PET-MAD-S 1.6 (machine-learned potential) gives ordered Ba₀.₅Sr₀.₅S₃ (Pc) (2 + 2 superlattice) a bulk modulus K of 31 GPa.
PET-MAD-S 1.6 (machine-learned potential) gives CuInSeS (Pmm2) (1 + 1 superlattice) a bulk modulus K of 64 GPa.
Experiment gives HgSe (F-43m) a bulk modulus of 51.6 GPa (zinc blende, high-pressure elastic constant measurement). SG4 predicts that zinc-blende HgSe has a bulk modulus K of 51 GPa.
PET-MAD-S 1.6 (machine-learned potential) predicts that LaYAs₂Te₂ (Pmc2₁) (1 + 1 superlattice) has a bulk modulus K of 56 GPa.
DFT (PBEsol) predicts that ZrTiSi (P4/nmm) (1 + 1 superlattice) has a bulk modulus K of 124 GPa.
PET-MAD-S 1.6 (machine-learned potential) predicts that TiZnGa (P6₃/mmc) has a bulk modulus K of 101 GPa.
MACE-MPA-0 (machine-learned potential) gives PtRhIn₄ (P4/mmm) (1 + 1 superlattice) a bulk modulus K of 79 GPa.
PET-OMat-S (machine-learned potential) gives CaRhSiN (P4/nmm) a bulk modulus K of 116 GPa.
PET-MAD-S 1.6+D3(BJ) (machine-learned potential) gives FrCsPtH₂ (I4mm) (1 + 1 superlattice) a bulk modulus K of 15 GPa.
BLYP gives InBiTeSe (R3m) (1 + 1 superlattice) a bulk modulus K of 20 GPa.
PET-OMAD-S (machine-learned potential) predicts that Cs2Zn2AsP (P-3m1) (2 + 2 superlattice) has a bulk modulus K of 33 GPa.
MACE-MPA-0 (machine-learned potential) gives CrMoAs₄ (P3̄m1) (2 + 2 superlattice) (remark: doubtful: it relaxed to a cell whose proportions differ from the given one's by over 8%) a bulk modulus K of 94 GPa.
MACE-MPA-0 (machine-learned potential) gives Pt₃PdCoNiGe₆ (Pm) a bulk modulus K of 137 GPa.
PET-MAD-S 1.6 (machine-learned potential) gives Mo₆AlPt (P4̄m2) (2 + 2 superlattice) a bulk modulus K of 210 GPa.
PET-MAD-S 1.6 (machine-learned potential) predicts that ordered In₂Te₀.₅S₀.₅ (Cm) (1 + 1 superlattice) has a bulk modulus K of 33 GPa.
DFT (PBEsol) predicts that Ti₆SnGeN₂ (C2/m) (2 + 2 superlattice) has a bulk modulus K of 163 GPa.